When InAg₃Au in R3m, #160 (+0.75% biaxial strain in the (0001) plane) is calculated with DFT (r2SCAN) (remark: doubtful), the average DOS within approximately ±0.2 eV of the Fermi level is 0.315 states/eV per atom and the E_strain is 0.697 meV/atom.
When Ag₃Mn₂La in P6/mmm, #191 (on the lattice of LaMn2Ni3) is calculated with DFT-PBEsol, the average DOS within approximately ±0.2 eV of the Fermi level is 0.696 states/eV per atom, the spin polarisation in the vicinity of the Fermi level is -60.12 % and the largest single-site spin moment (m_max) is 2.930 μ_B.
We ran DFT-PBEsol on rock-salt VC in Fm-3m (+1.6% biaxial strain in the (001) plane, other dimensions held) and found that its average DOS within approximately ±0.2 eV of the Fermi level is 0.578 states/eV per atom, its Fermi-surface average of vF is 4.574 10⁵ m/s, its E_strain is 10.25 meV/atom and its average in-plane stress (σxx + σyy)/2 (tensile > 0) is 12.12 GPa.
Experiment gives PtMnSb (F-43m) an ordered moment of 4.02 μB (half-Heusler, for Mn, spin moment only, XMCD sum rules). When PtMnSb in F4̄3m, #216 is calculated with WC+SOC, the average DOS within approximately ±0.2 eV of the Fermi level is 0.269 states/eV per atom, the Fermi-surface average of vF is 7.526 10⁵ m/s and the largest single-site spin moment (m_max) is 3.788 μ_B.
When ZnTlPt₂ in P4/mmm, #123 (on the lattice of Pt2CdZn) is calculated with DFT-PBEsol, the average DOS within approximately ±0.2 eV of the Fermi level is 0.379 states/eV per atom and the Fermi-surface average of vF is 6.072 10⁵ m/s.
When VWCN in Pm, #6 (on the lattice of WNbCN) is calculated with DFT (r2SCAN), the average DOS within approximately ±0.2 eV of the Fermi level is 0.620 states/eV per atom.
When NbSi₃C₄ in P3m1, #156 is calculated with GFN1-xTB (tight binding), the average DOS within approximately ±0.2 eV of the Fermi level is 0.567 states/eV per atom.
We ran DFT-PBEsol on ordered Ta₀.₅Nb₀.₅C in P3̄m1, #164 and found that its average DOS within approximately ±0.2 eV of the Fermi level is 0.207 states/eV per atom.
We ran WC on simple cubic Sn and found that its average DOS within approximately ±0.2 eV of the Fermi level is 0.569 states/eV per atom.
When CuCdGaO3 in P3m1 (at 12 GPa) is calculated with r2SCAN+D4 (remark: doubtful: the average over energy may be far from the value at the Fermi level itself, and can even change the other way), the average DOS within approximately ±0.2 eV of the Fermi level is 0.669 states/eV per atom.
When PdCoFe in I4mm, #107 is calculated with WC, the average DOS within approximately ±0.2 eV of the Fermi level is 0.842 states/eV per atom, the Fermi-surface average of vF is 3.201 10⁵ m/s, the spin polarisation in the vicinity of the Fermi level is -60.22 % and the largest single-site spin moment (m_max) is 2.752 μ_B.
When Zr₂HfN₃ in P3̄m1, #164 is calculated with DFT (LDA), the average DOS within approximately ±0.2 eV of the Fermi level is 0.297 states/eV per atom.
We ran LAK on NbTaCN in P4/mmm, #123 and found that its average DOS within approximately ±0.2 eV of the Fermi level is 0.393 states/eV per atom and its Fermi-surface average of vF is 8.658 10⁵ m/s.
When Cu₂La in P6/mmm, #191 is calculated with DFT (LDA), the average DOS within approximately ±0.2 eV of the Fermi level is 0.632 states/eV per atom and the Fermi-surface average of vF is 5.326 10⁵ m/s.
When ordered Ga₀.₂₅Al₀.₇₅ in Cmmm, #65 is calculated with DFT (r2SCAN), the average DOS within approximately ±0.2 eV of the Fermi level is 0.357 states/eV per atom.
When GeZnTe₂ in I4/mcm, #140 (on the lattice of SnZnTe2) is calculated with DFT-PBEsol, the average DOS within approximately ±0.2 eV of the Fermi level is 0.499 states/eV per atom.
We ran DFT-PBEsol on ordered Zr₁.₅Ti₁.₅C₂ in P3m1, #156 (remark: doubtful) and found that its average DOS within approximately ±0.2 eV of the Fermi level is 0.251 states/eV per atom.
When In₂SbAlAs₄ in P3m1, #156 (on the lattice of In2GaAlAs4) is calculated with DFT-PBEsol, the average DOS within approximately ±0.2 eV of the Fermi level is 0.245 states/eV per atom.
When NbS₂ in P3̄m1, #164 is calculated with r2SCAN+rVV10, the average DOS within approximately ±0.2 eV of the Fermi level is 0.598 states/eV per atom and the Fermi-surface average of vF is 4.505 10⁵ m/s.
We ran DFT (r2SCAN) on GaInSbCl in P3m1, #156 (at 3 GPa) and found that its average DOS within approximately ±0.2 eV of the Fermi level is 0.337 states/eV per atom.
When WReS3Se in P3m1 is calculated with DFT (LDA), the average DOS within approximately ±0.2 eV of the Fermi level is 0.558 states/eV per atom, the spin polarisation in the vicinity of the Fermi level is 4.39 % and the largest single-site spin moment (m_max) is 0.286 μ_B.
We ran DFT-PBEsol on B33 ZrCu (+1% uniaxial strain along [001]) and found that its average DOS within approximately ±0.2 eV of the Fermi level is 0.939 states/eV per atom, its Fermi-surface average of vF is 2.397 10⁵ m/s, its E_strain is 0.667 meV/atom and its stress along the uniaxial loading direction (positive for tension) is 1.366 GPa.
We ran DFT-PBEsol on SnHfS₄ in C2/m, #12 (remark: doubtful) and found that its average DOS within approximately ±0.2 eV of the Fermi level is 0.095 states/eV per atom.
When CoAgAl2 in P4/mmm (-3% biaxial strain in the (001) plane, other dimensions held) is calculated with DFT-PBE, the average DOS within approximately ±0.2 eV of the Fermi level is 0.372 states/eV per atom, the spin polarisation in the vicinity of the Fermi level is 15.03 % and the largest single-site spin moment (m_max) is 0.422 μ_B.
Measurements on MnAu (body-centred tetragonal, c/a < 1, P4/mmm) find an ordered moment of 4.2 μB (for Mn). When MnAu in Pm3̄m, #221 is calculated with DFT-PBE (remark: not the ground state), the average DOS within approximately ±0.2 eV of the Fermi level is 0.561 states/eV per atom, the Fermi-surface average of vF is 6.615 10⁵ m/s, the spin polarisation in the vicinity of the Fermi level is -42.45 % and the largest single-site spin moment (m_max) is 3.831 μ_B.
We ran LAK on ordered In₀.₇₅Ga₀.₂₅P in Pmmm, #47 (at 4.5 GPa) (remark: doubtful) and found that its average DOS within approximately ±0.2 eV of the Fermi level is 0.348 states/eV per atom.
Measurements on AlNi (Pm-3m) find a shear modulus of 71.5 GPa (polycrystal, 295 K), a Young's modulus of 206 GPa (B2), a C11 of 199 GPa, a C12 of 137 GPa and a C44 of 116.8 GPa (single crystal). We ran AM05 on beta-AlNi and found that its average DOS within approximately ±0.2 eV of the Fermi level is 0.410 states/eV per atom, its G_Hill is 83.10 GPa, its E_Hill is 215.4 GPa, its elastic tensor component C11 is 230.0 GPa, its elastic tensor component C12 is 149.2 GPa and its elastic tensor component C44 is 134.1 GPa.
When SnAl₂PbO₆ in Fm3̄m, #225 (on the lattice of PbV2SnO6) is calculated with DFT-PBEsol, the average DOS within approximately ±0.2 eV of the Fermi level is 0.655 states/eV per atom.
When a free-standing 2D crystal of Co₂AsI (on the lattice of Fe2AsI) is calculated with rSCAN, the average DOS within approximately ±0.2 eV of the Fermi level is 0.945 states/eV per atom.
When AgCu in P4/mmm (-1.5% uniaxial strain along [001]) is calculated with DFT (r2SCAN), the average DOS within approximately ±0.2 eV of the Fermi level is 0.282 states/eV per atom and the Fermi-surface average of vF is 10.52 10⁵ m/s.
When FeRuTa₂ in P4/mmm, #123 is calculated with DFT-PBEsol, the average DOS within approximately ±0.2 eV of the Fermi level is 0.688 states/eV per atom, the Fermi-surface average of vF is 3.746 10⁵ m/s, the spin polarisation in the vicinity of the Fermi level is 37.88 % and the largest single-site spin moment (m_max) is 1.432 μ_B.
When W₂VNb in P2/m, #10 (+2.4% uniaxial strain along [010], other dimensions held) is calculated with SCAN, the average DOS within approximately ±0.2 eV of the Fermi level is 0.815 states/eV per atom and the Fermi-surface average of vF is 4.705 10⁵ m/s.